First-principles data

We ran DFT (PBEsol) on AlYN2 (P-4m2) and found that its volume is 14 Å³ per atom.
We ran PET-OMAD-S+D3(BJ) (machine-learned potential) on Ti3La2Li2O10 (I4/mmm) (under 8 GPa pressure) and found that its volume is 10 Å³ per atom.
We ran DFT (r2SCAN) on Al3P2As (P-3m1) (+3% biaxial strain in the (0001) plane) and found that its volume is 17 Å³ per atom.
When Tl2Te5 (I4/m) is calculated with DFT (r2SCAN), the volume is 36 Å³ per atom.
We ran PBE+D3(BJ) on BiSbTe3 (Cm) and found that its volume is 32 Å³ per atom.
When WTeMoO9 (P2/m) is calculated with PET-OMat-S (machine-learned potential), the volume is 15 Å³ per atom.
When Sn2BiKO6 (Amm2) (uniaxial strain ε = -1% along [010]) is calculated with SevenNet-0+D3(BJ) (machine-learned potential), the volume is 14 Å³ per atom.
We ran DFT (PBEsol) on lead zirconate (PbZrO3) (P4mm) (ε_biax = +3.6% in the (100) plane) and found that its volume is 15 Å³ per atom. Measurements on unstrained PbZrO3 (Pbam) find a volume of 14.25 Å³/atom (300 K, diffraction).
When ZnCoTe2 (R3m) is calculated with MACE-MPA-0 (machine-learned potential), the volume is 27 Å³ per atom.
When Zr3GeO8 (I-42m) (-2% uniaxial strain along [110]) is calculated with rigid-ion Morse (force field), the volume is 11 Å³ per atom. In the lab, unstrained Zr3GeO8 (I-42m) shows a volume of 10.91 Å³/atom (diffraction).
We ran DFT (PBEsol) on PtMn3 (P-4m2) (ε_biax = -2.25% in the (001) plane) and found that its volume is 12 Å³ per atom. In the lab, unstrained PtMn3 (Pm-3m) shows a volume of 14.08 Å³/atom (diffraction).
We ran MACE-MPA-0+D3(BJ) (machine-learned potential) on lithium thioantimonate (Li3SbS4) (P-43m) and found that its volume is 27 Å³ per atom.
We ran DFT (PBEsol) on InAgK2F6 (Fm-3m) and found that its volume is 17 Å³ per atom.
We ran DFT (PBEsol) on PtSi5C5Sn (P3m1) and found that its volume is 12 Å³ per atom.
When InGaSb2 (P3m1) is calculated with PET-OMAD-S (machine-learned potential), the volume is 32 Å³ per atom.
When MgRu6As2P2 (Amm2) is calculated with PET-MAD-S 1.6 (machine-learned potential), the volume is 14 Å³ per atom.
When TaTiW2 (Pmmm) is calculated with DFT (PBEsol), the volume is 16 Å³ per atom.
We ran DFT (PBE) on GeHfO3 (Amm2) (remark: doubtful) and found that its volume is 14 Å³ per atom.
We ran DFT (PBEsol) on VZrH3 (Cmcm) and found that its volume is 9 Å³ per atom.
We ran PET-OMat-S (machine-learned potential) on ordered Li2Ge0.5Si0.5Se3 (Cm) and found that its volume is 24 Å³ per atom.
We ran DFT (r2SCAN) on strontium orthovanadate (Sr3V2O8) (R-3m) (uniaxial strain ε = -1.2% along [0001]) and found that its volume is 14 Å³ per atom. In experiments on unstrained Sr3V2O8 (R-3m), the volume is 14.10 Å³/atom (diffraction).
When graphite (C) (P63/mmc) is calculated with GFN1-xTB (tight binding), the volume is 9 Å³ per atom. In the lab, C (P63/mmc) shows a volume of 8.82 Å³/atom (diffraction).
We ran DFT (r2SCAN) on LiAg2Sn (P4/mmm) and found that its volume is 18 Å³ per atom. In experiments on LiAg2Sn (Fm-3m), the volume is 17.90 Å³/atom (293 K, diffraction).
When ordered In0.5Ga0.5P (P3m1) is calculated with DFT (PBEsol), the volume is 23 Å³ per atom.